{"formula": "MgMnTe2", "sg": "P-3m1, no. 164", "xc": "GGA-PBEsol", "remark": "not the ground state", "theoretical Eg [eV]": 0.00}
{"formula": "SnSi3", "sg": "P3m1, no. 156", "xc": "GGA-PBEsol", "polycrystalline shear modulus in the Voigt-Reuss-Hill approximation [GPa]": 42.27, "Young's modulus (Voigt–Reuss–Hill average) [GPa]": 106.4, "elastic stiffness c11 [GPa]": 131.3, "elastic stiffness c12 [GPa]": 51.39, "elastic stiffness c13 [GPa]": 32.32, "elastic stiffness c33 [GPa]": 168.7}
{"formula": "K4AgAuSbAs", "sg": "Cm, no. 8", "case": "+1.5% equibiaxial strain in (001), other strain components zero", "xc": "B3PW91", "theoretical Eg [eV]": 2.00}
{"formula": "SnGeSiO6", "sg": "P2, no. 3", "xc": "r²SCAN", "density ρ [g/cm³]": 3.375, "mean NN distance [Å]": 1.686, "a [Å]": 5.345, "b-axis lattice constant [Å]": 5.994, "c lattice constant [Å]": 5.496, "conventional unit cell angle β [degrees]": 118.2}
{"formula": "Al3B5As8", "sg": "Pm", "xc": "PBE+D3(BJ)", "volume [Å3/atom]": 16.2}
{"formula": "CdBr2", "case": "sheet", "xc": "DFT-LDA", "theoretical Eg [eV]": 3.07}
{"formula": "MgFeF4", "sg": "Cmmm, no. 65", "case": "-0.75% uniaxial deformation along [001]", "xc": "rSCAN", "volume [Å3/atom]": 11.3}
{"formula": "Mg10GeBi", "sg": "C2, no. 5", "case": "+0.8% biaxial strain parallel to (001)", "xc": "r²SCAN", "density of states within about 0.4 eV of the Fermi energy [states/eV per atom]": 0.415}
{"formula": "MnP-type NiSi", "case": "at p = 10 GPa", "xc": "GGA-PBEsol", "a [Å]": 5.025, "b-axis lattice constant [Å]": 3.330, "c lattice constant [Å]": 5.371, "density ρ [g/cm³]": 6.413, "mean NN distance [Å]": 2.240, "minimum distance from Si to its nearest neighbors [Å]": 2.240, "experimental value": "NiSi (B31 (MnP type), Pnma) at ambient pressure: density 5.86 g/cm³; NiSi (orthorhombic Pnma): a = 5.178, b = 3.331 Å (Pnma setting, powder XRD, on the paper's own axes)"}
{"formula": "kyawthuite (BiSbO4)", "sg": "C2/c", "case": "+2% biaxial strain in the (001) plane, other dimensions held", "xc": "GGA-PBEsol", "E_strain [meV per atom]": 8.378, "average in-plane stress (tensile positive) [GPa]": 5.276}
{"formula": "YAlO3", "sg": "R32, no. 155", "case": "-1% biaxial strain parallel to (0001)", "xc": "r²SCAN", "out-of-plane strain ε⊥ for the (0001) orientation [%]": 1.049}
{"formula": "Heusler Co2MnSb", "sg": "Fm-3m", "xc": "GGA-PBEsol", "volume [Å3/atom]": 13.0}
{"formula": "GeSi2N4", "sg": "I-42d, no. 122", "xc": "PBE0@PBE", "theoretical Eg [eV]": 5.31}
{"formula": "Ga3AsSb2", "sg": "P3m1, no. 156", "case": "+2.4% uniaxial deformation along [1-100]", "xc": "GGA-PBEsol", "a [Å]": 4.291, "c lattice constant [Å]": 10.29, "density ρ [g/cm³]": 5.423, "mean NN distance [Å]": 2.553, "minimum distance from Sb to its nearest neighbors [Å]": 2.619, "longest Sb bond length in the first coordination shell [Å]": 2.654}
{"formula": "HfTiSe3Te", "sg": "P21/m, no. 11", "xc": "SevenNet-0 (machine-learned potential)", "remark": "doubtful: it includes the strain energy of another functional's geometry", "E_f [eV per atom]": -1.09}
{"formula": "Y2HfTiO7", "sg": "Cm, no. 8", "xc": "GGA-PBE", "remark": "doubtful: it includes the strain energy of another functional's geometry", "E_f [eV per atom]": -3.49}